As (arsenic) (P6₃/mmc, No. 194) by r2SCAN+D4 => volume per atom 30.0 Å³ per atom; vs experimental value: As (R-3m): volume = 21.53 Å³/atom (diffraction)